Relaxed structures from a DFT study of Ir on Al's site in AlF3 (R-3c)

They can include metastable forms and reference structures, such as a clean host or a free molecule. Learned potentials proposed many of the starting structures, and made any amorphous part.

A periodic cell (Al15F48Ir, charge +1, net moment 1 μB), relaxed in HSE06:
64
Lattice="-4.884 -8.4593 0 -9.768 0 0 -4.884 -2.8198 -8.323" pbc="T T T"
F -14.279 -9.887 -7.281
F -11.141 -8.152 -7.337
F -16.064 -8.074 -7.281
F -13.602 -7.435 -7.283
F -6.905 -5.585 -7.336
F -11.246 -3.2 -7.338
F -9.156 -9.847 -7.216
F -8.736 -7.378 -7.25
F -11.778 -5.671 -7.248
F -13.705 -4.07 -7.217
F -8.778 -3.889 -7.248
F -6.429 -3.022 -7.218
Al -14.647 -8.465 -6.246
Al -9.773 -8.399 -6.199
Al -12.143 -4.26 -6.199
Al -7.375 -4.278 -6.198
F -10.786 -9.537 -5.25
F -5.881 -4.586 -5.252
F -12.621 -2.812 -5.252
F -15.689 -9.497 -5.209
F -13.231 -8.852 -5.211
F -15.019 -7.045 -5.21
F -10.259 -7.02 -5.203
F -8.324 -5.387 -5.201
F -10.706 -4.528 -5.203
F -8.367 -8.769 -5.147
F -13.166 -5.291 -5.146
F -7.755 -2.875 -5.147
Al -14.647 -5.645 -4.167
Al -9.764 -5.645 -4.167
Al -12.205 -1.416 -4.167
Al -7.321 -1.416 -4.167
F -11.772 -8.416 -3.188
F -6.361 -5.999 -3.189
F -11.159 -2.522 -3.188
F -6.905 -8.479 -3.083
F -8.821 -6.763 -3.132
F -13.646 -6.705 -3.083
F -11.203 -5.904 -3.133
F -9.268 -4.27 -3.132
F -4.508 -4.245 -3.124
F -6.295 -2.439 -3.124
F -8.74 -1.753 -3.084
F -3.838 -1.794 -3.126
Al -12.152 -7.013 -2.136
Al -7.384 -7.03 -2.136
Al -9.754 -2.892 -2.136
Al -4.879 -2.826 -2.089
F -13.098 -8.269 -1.116
F -10.748 -7.402 -1.087
F -5.822 -7.221 -1.118
F -7.749 -5.619 -1.087
F -10.791 -3.913 -1.085
F -5.925 -3.856 -1.052
F -3.463 -3.216 -1.054
F -10.368 -1.444 -1.118
F -5.247 -1.403 -1.054
F -8.28 -8.091 -0.997
F -12.622 -5.705 -0.998
F -8.385 -3.138 -0.998
Al -12.205 -4.235 -0.006
Al -7.321 -4.235 -0.006
Ir -9.764 -0.005 -0.006
Al -4.879 -0.006 -0.006

A periodic cell (Al15F48Ir), relaxed in HSE06:
64
Lattice="-4.884 -8.4593 0 -9.768 0 0 -4.884 -2.8198 -8.323" pbc="T T T"
F -14.271 -9.888 -7.279
F -16.073 -8.089 -7.279
F -11.16 -8.146 -7.329
F -13.615 -7.428 -7.28
F -8.741 -7.349 -7.252
F -11.755 -5.69 -7.25
F -6.911 -5.605 -7.329
F -8.81 -3.907 -7.251
F -11.236 -3.195 -7.33
F -9.149 -9.791 -7.203
F -13.666 -4.115 -7.203
F -6.491 -3.041 -7.203
Al -14.652 -8.468 -6.249
Al -9.762 -8.43 -6.223
Al -12.181 -4.263 -6.223
Al -7.362 -4.251 -6.223
F -15.688 -9.503 -5.213
F -10.794 -9.543 -5.245
F -13.237 -8.847 -5.214
F -15.031 -7.053 -5.214
F -10.233 -7.038 -5.208
F -8.332 -5.356 -5.206
F -10.739 -4.55 -5.207
F -5.882 -4.589 -5.246
F -12.628 -2.812 -5.246
F -8.361 -8.757 -5.129
F -13.164 -5.311 -5.128
F -7.779 -2.875 -5.129
Al -14.652 -5.648 -4.169
Al -9.768 -5.648 -4.169
Al -12.21 -1.419 -4.169
Al -7.326 -1.419 -4.169
F -11.758 -8.422 -3.209
F -6.373 -5.985 -3.21
F -11.176 -2.539 -3.209
F -6.909 -8.485 -3.091
F -13.654 -6.707 -3.092
F -8.798 -6.746 -3.131
F -11.205 -5.941 -3.132
F -9.304 -4.259 -3.13
F -4.506 -4.244 -3.124
F -6.3 -2.449 -3.124
F -8.743 -1.753 -3.093
F -3.849 -1.793 -3.125
Al -12.174 -7.045 -2.115
Al -7.356 -7.033 -2.115
Al -9.775 -2.866 -2.115
Al -4.885 -2.828 -2.089
F -13.046 -8.255 -1.135
F -10.726 -7.389 -1.087
F -5.871 -7.182 -1.135
F -7.782 -5.607 -1.088
F -10.796 -3.947 -1.086
F -5.922 -3.869 -1.058
F -3.464 -3.207 -1.059
F -10.388 -1.505 -1.135
F -5.266 -1.408 -1.059
F -8.301 -8.101 -1.008
F -12.626 -5.691 -1.009
F -8.377 -3.15 -1.009
Al -12.21 -4.238 -0.007
Al -7.326 -4.238 -0.007
Ir -9.768 -0.009 -0.007
Al -4.884 -0.009 -0.008

A periodic cell (Al15F48Ir, charge -1, net moment 1 μB), relaxed in HSE06 with forces of up to 0.30 eV/Å left:
64
Lattice="-4.884 -8.4593 0 -9.768 0 0 -4.884 -2.8198 -8.323" pbc="T T T"
F -14.259 -9.887 -7.272
F -16.077 -8.09 -7.267
F -11.132 -8.127 -7.328
F -13.604 -7.43 -7.268
F -11.735 -5.691 -7.253
F -6.87 -5.602 -7.332
F -8.825 -3.923 -7.253
F -11.226 -3.189 -7.328
F -8.736 -7.212 -7.223
F -13.657 -4.163 -7.194
F -6.53 -3.023 -7.189
F -8.915 -9.611 -7.105
Al -14.652 -8.465 -6.251
Al -9.706 -8.405 -6.215
Al -12.202 -4.251 -6.235
Al -7.344 -4.238 -6.242
F -10.786 -9.53 -5.251
F -12.659 -2.788 -5.27
F -15.694 -9.49 -5.226
F -13.242 -8.848 -5.21
F -15.021 -7.046 -5.219
F -10.24 -7.024 -5.197
F -8.324 -5.34 -5.211
F -10.749 -4.554 -5.214
F -5.869 -4.581 -5.243
F -13.147 -5.313 -5.1
F -7.782 -2.878 -5.109
F -8.356 -8.664 -4.995
Al -14.647 -5.645 -4.167
Al -9.763 -5.645 -4.167
Al -12.205 -1.415 -4.167
Al -7.321 -1.416 -4.167
F -11.17 -2.626 -3.338
F -11.744 -8.413 -3.226
F -6.38 -5.978 -3.236
F -6.867 -8.503 -3.063
F -13.657 -6.709 -3.093
F -8.778 -6.737 -3.121
F -11.203 -5.951 -3.123
F -9.287 -4.267 -3.138
F -4.506 -4.244 -3.116
F -6.284 -2.443 -3.124
F -8.74 -1.761 -3.084
F -3.833 -1.801 -3.109
Al -12.183 -7.053 -2.092
Al -7.324 -7.04 -2.1
Al -9.82 -2.886 -2.119
Al -4.874 -2.825 -2.084
F -10.61 -1.681 -1.228
F -12.997 -8.268 -1.145
F -10.702 -7.368 -1.082
F -5.871 -7.127 -1.141
F -7.792 -5.599 -1.082
F -10.791 -4.079 -1.112
F -5.922 -3.861 -1.067
F -3.45 -3.2 -1.068
F -5.267 -1.403 -1.062
F -8.301 -8.102 -1.006
F -12.656 -5.688 -1.003
F -8.394 -3.164 -1.006
Al -12.205 -4.235 -0.006
Al -7.321 -4.236 -0.006
Ir -9.762 -0.003 -0.008
Al -4.879 -0.006 -0.006

A periodic cell (Al15F48Ir, charge -3, net moment 1 μB), relaxed in HSE06 with forces of up to 0.13 eV/Å left:
64
Lattice="-4.884 -8.4593 0 -9.768 0 0 -4.884 -2.8198 -8.323" pbc="T T T"
Al -12.16 -7.067 -8.314
Ir -6.066 -3.038 -7.942
F -14.377 -9.928 -7.257
F -16.064 -8.224 -7.294
F -11.054 -7.94 -7.267
F -13.594 -7.462 -7.286
F -8.718 -7.328 -7.275
F -11.763 -5.648 -7.298
F -8.926 -3.976 -7.255
F -11.251 -3.181 -7.331
F -11.993 -10.054 -7.226
F -9.002 -9.738 -7.16
F -6.855 -5.886 -7.186
F -13.679 -4.064 -7.167
Al -7.221 -4.249 -6.388
Al -14.628 -8.506 -6.254
Al -9.671 -8.502 -6.259
Al -12.268 -4.221 -6.28
F -15.631 -9.517 -5.151
F -10.681 -9.522 -5.15
F -13.22 -8.854 -5.205
F -15.01 -7.085 -5.247
F -10.126 -7.067 -5.197
F -8.322 -5.285 -5.235
F -10.788 -4.588 -5.223
F -5.83 -4.608 -5.186
F -12.576 -2.806 -5.164
F -8.271 -8.707 -5.055
F -13.138 -5.338 -5.119
F -7.721 -2.904 -5.119
Al -14.63 -5.665 -4.183
Al -9.741 -5.646 -4.199
Al -7.275 -1.462 -4.211
Al -12.172 -1.404 -4.13
F -6.392 -5.96 -3.312
F -11.726 -8.472 -3.241
F -13.626 -6.731 -3.171
F -6.864 -8.491 -3.056
F -8.716 -6.684 -3.138
F -11.172 -6.032 -3.138
F -4.44 -4.266 -3.097
F -9.351 -4.243 -3.137
F -11.16 -2.505 -3.127
F -6.251 -2.496 -3.125
F -8.7 -1.802 -3.124
F -3.824 -1.791 -3.098
Al -12.231 -7.149 -2.078
Al -7.256 -7.007 -2.076
Al -4.842 -2.851 -2.079
Al -9.728 -2.845 -2.054
F -5.75 -6.992 -1.301
F -13.075 -8.265 -1.175
F -8.414 -8.053 -1.111
F -10.734 -7.402 -1.08
F -12.614 -5.669 -1.079
F -7.77 -5.583 -1.076
F -10.748 -4.012 -1.068
F -5.865 -3.892 -1.066
F -8.28 -3.219 -1.057
F -5.281 -1.434 -1.082
F -3.41 -3.199 -1.048
F -10.17 -1.607 -0.99
Al -12.183 -4.316 -0.006
Al -4.898 -0.035 -0.007

A periodic cell (Al15F48Ir, charge -4), relaxed in HSE06 with forces of up to 0.18 eV/Å left:
64
Lattice="-4.884 -8.4593 0 -9.768 0 0 -4.884 -2.8198 -8.323" pbc="T T T"
Al -17.094 -7.069 -8.316
Al -12.18 -7.099 -8.296
Ir -5.268 -3.018 -8.305
F -14.52 -9.812 -7.35
F -6.921 -5.662 -7.436
F -11.15 -8.093 -7.255
F -8.758 -7.459 -7.291
F -13.612 -7.446 -7.253
F -8.693 -3.805 -7.313
F -11.123 -3.279 -7.303
F -16.13 -8.098 -7.22
F -11.695 -5.766 -7.19
F -13.46 -4.182 -7.237
F -9.37 -9.934 -7.148
F -12.285 -10.202 -6.88
Al -6.977 -3.45 -6.762
Al -14.677 -8.459 -6.241
Al -9.76 -8.519 -6.222
Al -12.148 -4.298 -6.191
F -5.792 -4.478 -5.374
F -15.039 -7.026 -5.298
F -8.409 -5.488 -5.253
F -15.662 -9.518 -5.186
F -10.299 -7.141 -5.237
F -10.75 -4.609 -5.159
F -12.571 -2.792 -5.238
F -10.719 -9.576 -5.088
F -13.32 -8.852 -5.134
F -8.313 -8.802 -5.148
F -13.174 -5.29 -5.089
F -7.668 -2.991 -4.992
Al -9.668 -5.793 -4.174
Al -5.014 -5.597 -4.23
Al -7.351 -1.466 -4.176
Al -12.164 -1.397 -4.105
F -11.809 -8.449 -3.259
F -6.414 -6.032 -3.345
F -11.175 -2.673 -3.259
F -13.66 -6.687 -3.222
F -11.256 -5.977 -3.163
F -4.567 -4.204 -3.152
F -8.949 -6.903 -3.137
F -9.275 -4.339 -3.115
F -8.766 -1.836 -3.081
F -3.837 -1.812 -3.125
F -6.771 -8.595 -3.016
F -6.319 -2.404 -3.03
Al -12.257 -7.067 -2.15
Al -9.785 -2.993 -2.121
Al -4.883 -2.835 -2.086
Al -6.63 -7.241 -1.291
F -13.111 -8.217 -1.236
F -5.332 -6.099 -1.23
F -10.491 -1.758 -1.164
F -10.782 -7.464 -1.131
F -10.762 -4.128 -1.109
F -3.46 -3.27 -1.119
F -5.193 -1.415 -1.057
F -8.34 -8.053 -1.036
F -12.571 -5.699 -1.011
F -5.95 -3.742 -1.008
F -8.378 -3.252 -0.999
F -7.696 -5.707 -0.942
Al -9.741 -8.436 -0.051

A periodic cell (Al15F48Ir, charge +4), relaxed in HSE06 with forces of up to 0.12 eV/Å left:
64
Lattice="-4.884 -8.4593 0 -9.768 0 0 -4.884 -2.8198 -8.323" pbc="T T T"
Al -12.206 -7.05 -8.312
Al -7.325 -7.047 -8.311
Al -9.767 -2.821 -8.313
Ir -4.887 -2.818 -8.308
F -11.067 -8.177 -7.376
F -6.907 -5.509 -7.361
F -11.31 -3.228 -7.356
F -14.339 -9.891 -7.266
F -16.027 -7.999 -7.28
F -13.914 -4.095 -7.26
F -9.023 -10.009 -7.249
F -13.546 -7.475 -7.244
F -8.717 -7.43 -7.194
F -11.81 -5.65 -7.21
F -8.745 -3.856 -7.205
F -6.367 -2.832 -7.25
Al -14.649 -8.461 -6.222
Al -9.825 -8.267 -6.091
Al -7.465 -4.375 -6.09
Al -12.007 -4.279 -6.097
F -10.805 -9.522 -5.299
F -5.893 -4.582 -5.277
F -12.632 -2.815 -5.278
F -15.746 -9.453 -5.206
F -13.262 -8.899 -5.173
F -14.978 -7.028 -5.186
F -10.428 -6.934 -5.179
F -8.316 -5.565 -5.175
F -10.559 -4.419 -5.171
F -8.435 -8.77 -5.111
F -13.147 -5.242 -5.137
F -7.738 -2.91 -5.122
Al -9.767 -5.64 -4.15
Al -4.88 -5.637 -4.147
Al -7.324 -1.412 -4.148
Al -2.444 -1.407 -4.148
F -11.799 -8.369 -3.174
F -6.385 -6.04 -3.165
F -11.098 -2.505 -3.187
F -8.975 -6.861 -3.129
F -11.217 -5.716 -3.125
F -9.105 -4.346 -3.122
F -4.548 -4.249 -3.112
F -6.274 -2.383 -3.123
F -3.791 -1.82 -3.091
F -6.897 -8.464 -3.017
F -13.643 -6.698 -3.019
F -8.736 -1.749 -3
Al -7.527 -7.001 -2.201
Al -12.071 -6.903 -2.207
Al -9.707 -3.015 -2.209
Al -4.886 -2.818 -2.077
F -10.792 -7.423 -1.093
F -7.722 -5.631 -1.089
F -10.815 -3.85 -1.105
F -5.983 -3.807 -1.053
F -13.176 -8.446 -1.044
F -5.617 -7.173 -1.036
F -3.503 -3.271 -1.017
F -5.202 -1.388 -1.033
F -10.513 -1.274 -1.043
F -8.226 -8.054 -0.944
F -12.627 -5.767 -0.937
F -8.465 -3.103 -0.924

A periodic cell (Al15F48Ir, charge +4, net moment 4 μB), relaxed in HSE06 with forces of up to 0.19 eV/Å left:
64
Lattice="-4.884 -8.4593 0 -9.768 0 0 -4.884 -2.8198 -8.323" pbc="T T T"
Al -12.209 -7.049 -8.31
Al -7.325 -7.049 -8.31
Al -9.767 -2.819 -8.31
Ir -4.883 -2.818 -8.311
F -11.072 -8.157 -7.369
F -6.917 -5.535 -7.353
F -9.083 -9.952 -7.251
F -14.32 -9.879 -7.264
F -16.032 -8.027 -7.282
F -13.85 -4.083 -7.258
F -11.29 -3.219 -7.345
F -6.382 -2.89 -7.265
F -13.559 -7.463 -7.24
F -8.707 -7.419 -7.189
F -11.809 -5.651 -7.22
F -8.752 -3.855 -7.207
Al -14.649 -8.459 -6.224
Al -9.823 -8.282 -6.102
Al -7.452 -4.362 -6.103
Al -12.03 -4.273 -6.103
F -10.819 -9.519 -5.29
F -5.889 -4.588 -5.274
F -12.621 -2.808 -5.26
F -15.737 -9.461 -5.213
F -13.263 -8.88 -5.171
F -14.994 -7.04 -5.188
F -10.398 -6.952 -5.176
F -8.319 -5.528 -5.174
F -10.588 -4.439 -5.169
F -8.438 -8.787 -5.115
F -13.16 -5.249 -5.137
F -7.728 -2.894 -5.128
Al -9.767 -5.639 -4.149
Al -4.883 -5.639 -4.149
Al -7.325 -1.41 -4.149
Al -2.441 -1.409 -4.149
F -11.806 -8.385 -3.17
F -6.374 -6.029 -3.161
F -11.096 -2.492 -3.183
F -8.946 -6.839 -3.129
F -11.216 -5.751 -3.124
F -9.136 -4.327 -3.122
F -4.54 -4.238 -3.109
F -6.271 -2.399 -3.127
F -3.798 -1.817 -3.085
F -6.913 -8.471 -3.038
F -13.645 -6.69 -3.023
F -8.715 -1.759 -3.008
Al -7.505 -7.005 -2.195
Al -12.083 -6.916 -2.194
Al -9.711 -2.997 -2.196
Al -4.886 -2.82 -2.074
F -10.782 -7.423 -1.09
F -7.725 -5.627 -1.078
F -10.828 -3.86 -1.108
F -5.975 -3.816 -1.058
F -13.152 -8.388 -1.033
F -8.244 -8.059 -0.953
F -5.685 -7.195 -1.04
F -3.502 -3.252 -1.016
F -5.214 -1.399 -1.033
F -10.451 -1.327 -1.047
F -12.617 -5.743 -0.945
F -8.462 -3.121 -0.929

A periodic cell (Al15F48Ir, charge +4), relaxed in DD-RSH-CAM with forces of up to 0.26 eV/Å left:
64
Lattice="-4.884 -8.4593 0 -9.768 0 0 -4.884 -2.8198 -8.323" pbc="T T T"
Ir -9.772 -11.273 -8.31
Al -12.208 -7.05 -8.31
Al -7.325 -7.05 -8.311
Al -9.767 -2.819 -8.311
F -10.989 -8.088 -7.388
F -7.036 -5.473 -7.39
F -11.276 -3.357 -7.39
F -8.962 -10.105 -7.274
F -14.529 -9.893 -7.275
F -15.953 -7.849 -7.276
F -13.471 -7.637 -7.275
F -14.03 -4.085 -7.286
F -6.305 -2.712 -7.282
F -8.645 -7.526 -7.15
F -11.961 -5.666 -7.152
F -8.693 -3.725 -7.151
Al -14.651 -8.459 -6.229
Al -9.83 -8.232 -6.068
Al -7.49 -4.399 -6.067
Al -11.983 -4.287 -6.071
F -10.871 -9.437 -5.329
F -5.926 -4.697 -5.328
F -12.501 -2.783 -5.327
F -15.828 -9.292 -5.191
F -13.342 -9.063 -5.19
F -14.784 -7.023 -5.192
F -10.383 -6.916 -5.165
F -8.354 -5.535 -5.164
F -10.565 -4.469 -5.166
F -8.525 -8.855 -5.078
F -13.174 -5.105 -5.081
F -7.602 -2.955 -5.08
Al -9.768 -5.64 -4.149
Al -4.882 -5.639 -4.149
Al -7.325 -1.41 -4.149
Al -2.441 -1.409 -4.149
F -11.934 -8.325 -3.216
F -6.36 -6.173 -3.218
F -11.007 -2.421 -3.217
F -8.969 -6.811 -3.133
F -11.181 -5.745 -3.134
F -9.151 -4.365 -3.134
F -4.75 -4.255 -3.107
F -6.193 -2.217 -3.107
F -3.706 -1.986 -3.106
F -7.031 -8.495 -2.969
F -13.608 -6.581 -2.971
F -8.661 -1.842 -2.967
Al -7.552 -6.991 -2.229
Al -12.046 -6.881 -2.23
Al -9.703 -3.05 -2.23
Al -4.883 -2.82 -2.069
F -10.842 -7.553 -1.147
F -7.573 -5.612 -1.146
F -10.888 -3.754 -1.147
F -13.237 -8.56 -1.014
F -5.504 -7.184 -1.014
F -6.063 -3.642 -1.023
F -3.581 -3.43 -1.022
F -5.005 -1.386 -1.023
F -10.57 -1.174 -1.018
F -8.258 -7.922 -0.909
F -12.498 -5.805 -0.909
F -8.545 -3.192 -0.908

A periodic cell (Al15F48Ir, charge +4, net moment 2 μB), relaxed in DD-RSH-CAM with forces of up to 0.17 eV/Å left:
64
Lattice="-4.884 -8.4593 0 -9.768 0 0 -4.884 -2.8198 -8.323" pbc="T T T"
Al -12.199 -7.056 -8.295
Al -7.387 -7.094 -8.267
Ir -14.646 -2.822 -8.308
Al -9.765 -2.816 -8.31
F -11.024 -8.069 -7.361
F -7.044 -5.519 -7.392
F -11.245 -3.352 -7.381
F -14.515 -9.885 -7.261
F -9.092 -9.947 -7.337
F -13.534 -7.602 -7.314
F -13.813 -4.002 -7.258
F -6.319 -2.92 -7.26
F -16.055 -7.92 -7.186
F -8.71 -7.406 -7.173
F -11.966 -5.679 -7.169
F -8.706 -3.724 -7.152
Al -14.663 -8.457 -6.232
Al -9.768 -8.243 -6.133
Al -7.448 -4.363 -6.121
Al -12.042 -4.27 -6.108
F -10.713 -9.514 -5.42
F -5.932 -4.71 -5.321
F -12.458 -2.76 -5.29
F -13.272 -9.047 -5.206
F -14.775 -7.039 -5.189
F -8.37 -5.434 -5.169
F -10.645 -4.532 -5.167
F -15.726 -9.337 -5.104
F -8.435 -8.803 -5.136
F -10.324 -6.986 -5.136
F -13.193 -5.097 -5.078
F -7.57 -2.901 -5.088
Al -11.989 -9.803 -4.338
Al -7.335 -9.84 -4.155
Al -9.771 -5.646 -4.153
Al -4.884 -5.637 -4.154
F -11.886 -8.339 -3.285
F -6.337 -6.172 -3.214
F -9.231 -4.28 -3.15
F -8.891 -6.738 -3.121
F -11.163 -5.806 -3.095
F -4.775 -4.232 -3.117
F -10.978 -2.404 -3.129
F -6.282 -2.202 -3.085
F -3.746 -1.966 -3.142
F -7.043 -8.509 -2.974
F -13.596 -6.582 -3.002
F -8.736 -1.681 -2.93
Al -7.492 -6.995 -2.183
Al -12.085 -6.923 -2.19
Al -9.893 -3.184 -2.058
Al -4.883 -2.817 -2.065
F -13.219 -8.398 -1.068
F -10.834 -7.555 -1.148
F -7.599 -5.569 -1.147
F -3.558 -3.426 -1.056
F -5.713 -7.288 -1.04
F -10.927 -3.985 -1.045
F -6.071 -3.631 -1.026
F -8.55 -3.15 -0.988
F -10.417 -1.357 -0.962
F -5.012 -1.387 -1.037
F -8.288 -7.91 -0.909
F -12.56 -5.828 -0.882

A periodic cell (Al15F48Ir, charge +3, net moment 3 μB), relaxed in DD-RSH-CAM with forces of up to 0.14 eV/Å left:
64
Lattice="-4.884 -8.4593 0 -9.768 0 0 -4.884 -2.8198 -8.323" pbc="T T T"
F -11.02 -8.078 -7.387
F -7.027 -5.507 -7.386
F -11.251 -3.335 -7.388
F -9.137 -9.966 -7.285
F -14.489 -9.891 -7.283
F -15.969 -7.885 -7.284
F -13.493 -7.605 -7.285
F -13.826 -4.017 -7.29
F -6.331 -2.936 -7.29
F -8.655 -7.498 -7.183
F -11.931 -5.673 -7.182
F -8.712 -3.749 -7.183
Al -14.65 -8.459 -6.242
Al -9.811 -8.283 -6.118
Al -7.453 -4.357 -6.118
Al -12.033 -4.278 -6.119
F -10.869 -9.439 -5.319
F -5.923 -4.695 -5.319
F -12.504 -2.783 -5.32
F -15.803 -9.32 -5.203
F -13.327 -9.027 -5.204
F -14.819 -7.028 -5.206
F -10.307 -6.952 -5.182
F -8.357 -5.451 -5.181
F -10.633 -4.513 -5.182
F -8.496 -8.861 -5.11
F -13.191 -5.127 -5.11
F -7.61 -2.928 -5.111
Al -14.65 -5.64 -4.163
Al -9.766 -5.64 -4.162
Al -12.208 -1.41 -4.163
Al -7.324 -1.41 -4.163
F -11.922 -8.351 -3.214
F -6.341 -6.152 -3.216
F -11.035 -2.418 -3.216
F -8.899 -6.765 -3.143
F -11.175 -5.829 -3.144
F -9.225 -4.327 -3.143
F -4.713 -4.251 -3.12
F -6.205 -2.252 -3.122
F -3.728 -1.959 -3.122
F -7.027 -8.496 -3.006
F -13.608 -6.585 -3.006
F -8.663 -1.84 -3.007
Al -7.499 -7.001 -2.207
Al -12.079 -6.923 -2.207
Al -9.721 -2.996 -2.207
Al -4.882 -2.82 -2.083
F -10.82 -7.53 -1.142
F -7.6 -5.606 -1.143
F -10.877 -3.781 -1.142
F -13.201 -8.344 -1.036
F -5.704 -7.263 -1.037
F -6.039 -3.674 -1.041
F -3.562 -3.394 -1.041
F -5.043 -1.389 -1.043
F -10.393 -1.313 -1.041
F -8.281 -7.944 -0.937
F -12.504 -5.772 -0.939
F -8.512 -3.201 -0.938
Ir -14.65 -8.458 -0.001
Al -12.208 -4.23 -0.001
Al -7.324 -4.23 -0.001
Al -4.882 0 -0.001

A periodic cell (Al15F48Ir, charge +2, net moment 2 μB), relaxed in DD-RSH-CAM with forces of up to 0.17 eV/Å left:
64
Lattice="-4.884 -8.4593 0 -9.768 0 0 -4.884 -2.8198 -8.323" pbc="T T T"
F -11.052 -8.068 -7.364
F -7.028 -5.547 -7.364
F -11.22 -3.316 -7.365
F -14.45 -9.885 -7.279
F -9.257 -9.917 -7.266
F -15.982 -7.918 -7.284
F -13.514 -7.576 -7.282
F -6.372 -3.064 -7.258
F -8.664 -7.497 -7.207
F -11.911 -5.681 -7.204
F -13.704 -3.971 -7.222
F -8.729 -3.764 -7.205
Al -14.65 -8.46 -6.242
Al -9.796 -8.33 -6.15
Al -12.103 -4.267 -6.164
Al -7.408 -4.3 -6.166
F -10.864 -9.438 -5.295
F -5.928 -4.692 -5.289
F -12.502 -2.787 -5.285
F -15.781 -9.346 -5.202
F -13.315 -8.995 -5.203
F -14.851 -7.036 -5.206
F -10.23 -6.987 -5.185
F -8.371 -5.353 -5.196
F -10.716 -4.571 -5.185
F -8.47 -8.872 -5.132
F -13.206 -5.157 -5.116
F -7.625 -2.897 -5.119
Al -14.65 -5.639 -4.163
Al -9.765 -5.64 -4.163
Al -12.208 -1.41 -4.163
Al -7.324 -1.41 -4.163
F -11.907 -8.382 -3.207
F -6.325 -6.123 -3.209
F -11.061 -2.407 -3.193
F -8.815 -6.709 -3.141
F -11.16 -5.926 -3.131
F -9.302 -4.293 -3.141
F -4.68 -4.244 -3.119
F -6.216 -2.284 -3.123
F -3.75 -1.933 -3.123
F -7.029 -8.492 -3.04
F -13.604 -6.587 -3.037
F -8.668 -1.841 -3.031
Al -12.123 -6.978 -2.161
Al -7.428 -7.012 -2.161
Al -9.735 -2.95 -2.175
Al -4.882 -2.82 -2.083
F -13.161 -8.211 -1.069
F -10.803 -7.515 -1.121
F -5.828 -7.312 -1.101
F -7.621 -5.598 -1.121
F -10.868 -3.782 -1.118
F -10.277 -1.36 -1.059
F -8.312 -7.964 -0.96
F -12.503 -5.731 -0.962
F -6.018 -3.703 -1.043
F -3.549 -3.36 -1.042
F -8.481 -3.211 -0.962
F -5.081 -1.395 -1.046
Al -12.208 -4.23 -0.001
Al -7.324 -4.23 -0.001
Ir -9.764 0 0.001
Al -4.882 0 -0.001

A periodic cell (Al15F48Ir, charge +1, net moment 1 μB), relaxed in DD-RSH-CAM with forces of up to 0.12 eV/Å left:
64
Lattice="-4.884 -8.4593 0 -9.768 0 0 -4.884 -2.8198 -8.323" pbc="T T T"
F -11.074 -8.055 -7.352
F -7.023 -5.576 -7.351
F -11.195 -3.306 -7.353
F -14.419 -9.886 -7.283
F -15.993 -7.953 -7.283
F -13.533 -7.556 -7.285
F -9.27 -9.845 -7.216
F -8.666 -7.472 -7.23
F -11.894 -5.685 -7.227
F -13.647 -3.972 -7.216
F -8.733 -3.782 -7.227
F -6.374 -3.123 -7.218
Al -14.647 -8.465 -6.247
Al -9.77 -8.398 -6.198
Al -12.144 -4.263 -6.198
Al -7.377 -4.275 -6.197
F -10.856 -9.442 -5.266
F -5.928 -4.695 -5.269
F -12.503 -2.798 -5.269
F -15.76 -9.374 -5.209
F -13.302 -8.975 -5.212
F -14.876 -7.045 -5.212
F -10.155 -7.022 -5.201
F -8.374 -5.296 -5.199
F -10.759 -4.616 -5.201
F -8.437 -8.867 -5.129
F -13.215 -5.181 -5.127
F -7.635 -2.887 -5.128
Al -14.647 -5.645 -4.167
Al -9.764 -5.645 -4.167
Al -12.205 -1.416 -4.167
Al -7.321 -1.416 -4.167
F -11.891 -8.404 -3.206
F -6.311 -6.109 -3.207
F -11.089 -2.424 -3.206
F -7.023 -8.493 -3.066
F -8.768 -6.674 -3.134
F -13.599 -6.595 -3.066
F -11.153 -5.995 -3.136
F -9.372 -4.268 -3.133
F -4.65 -4.245 -3.123
F -6.224 -2.316 -3.123
F -3.767 -1.917 -3.125
F -8.67 -1.849 -3.068
Al -12.15 -7.016 -2.137
Al -7.383 -7.027 -2.137
Al -9.757 -2.892 -2.137
Al -4.879 -2.826 -2.088
F -13.152 -8.17 -1.116
F -10.794 -7.509 -1.108
F -5.881 -7.318 -1.119
F -7.633 -5.605 -1.108
F -10.86 -3.819 -1.105
F -3.533 -3.337 -1.052
F -10.254 -1.445 -1.118
F -5.107 -1.404 -1.051
F -8.331 -7.985 -0.982
F -12.504 -5.714 -0.983
F -5.994 -3.734 -1.049
F -8.452 -3.235 -0.983
Al -12.205 -4.236 -0.006
Al -7.321 -4.236 -0.006
Ir -9.764 -0.005 -0.007
Al -4.879 -0.006 -0.006
